Computed values

Formula; Space group; Case; Method; Remark; Result; experiment
sphalerite ZnTe(110) slab; -; 6.4 Å slab; LDA+U; -; ionization potential 5.5 eV; ionisation energy 5.76 eV ((110) face)
L12 Fe3Pt; -; -; DFT-PBEsol; -; "lattice constant a 3.667 Å; density 12.22 g/cm³; mean distance to the nearest neighbour 2.593 Å; shortest distance between two atoms 2.593 Å"; a = 3.75 Å (L1_2)
hcp Tc; P63/mmc; (10-10) surface, 7.1 Å film; DFT-r2SCAN; doubtful: it includes the strain energy of another functional's geometry; surface energy 2.7 J/m²; -
zinc-blende InBi(110) slab; -; 4.8 Å slab; RPBE; -; ionization potential 4.3 eV; -
MoB2; P63/mmc; -; DFT-PBEsol; -; volume 9 Å³ per atom; MoB2 (P6/mmm): volume 8.27 Å³/atom (diffraction)
TaP(110) slab; I41md, #109; 8.3 Å slab; LAK; -; electron affinity 3.9 eV; -
face-centered cubic Pd; -; -; r²SCAN+SOC; -; volume 15 Å³ per atom; volume 14.75 Å³/atom (diffraction)
InGaSSe; -; V(Se) (q = 0) defect in a sheet, 36 atoms per supercell; DFT-r2SCAN; doubtful; electron affinity 4.7 eV; -
In2AlP2Sb; I4mm; (100) surface, 7.4 Å film; DFT-PBE; -; surface energy 0.3 J/m²; -
YSc4N5; I4/m, #87; -; MACE-MPA-0 (machine-learned potential); without LO-TO splitting; top optical phonon 561 cm⁻¹; -
Nb5CN4; I4/m, #87; -; PET-OMat-S (machine-learned potential); -; "elastic constant C44 88.72 GPa; Poisson's ratio (Hill average) 0.318; longitudinal speed of sound in a polycrystal 7.460 km/s; transverse speed of sound in a polycrystal 3.852 km/s; elastic Debye temperature 574.3 K"; -
IrNiAs; P4/nmm, #129; As(Ir) (q = 0) defect, 24-atom cell, chemical potentials of the pure elements; DFT-PBEsol; -; defect formation energy 1.6 eV; -
AlSb; F-43m; neutral Al vacancy, 32-atom cell; DFT-PBE; doubtful: the moment doesn't fit the electron count, so bands are partly filled on this k-mesh; "net spin moment of the cell 1.849 μB; largest spin moment on one atom 0.114 μB"; -
LiCd; -; slab cut parallel to the (111) plane, thickness ≈ 8 Å, In substituted for the outermost Cd; DFT-PBEsol; -; work function 4.3 eV; -
MgZnO2; P-4m2; under +2% of biaxial strain in the (001) plane; DFT-PBE; -; "lattice constant a 3.350 Å; lattice constant c 4.406 Å"; -
CaHfS3; R32, #155; -; DFT-PBE; -; volume 24 Å³ per atom; -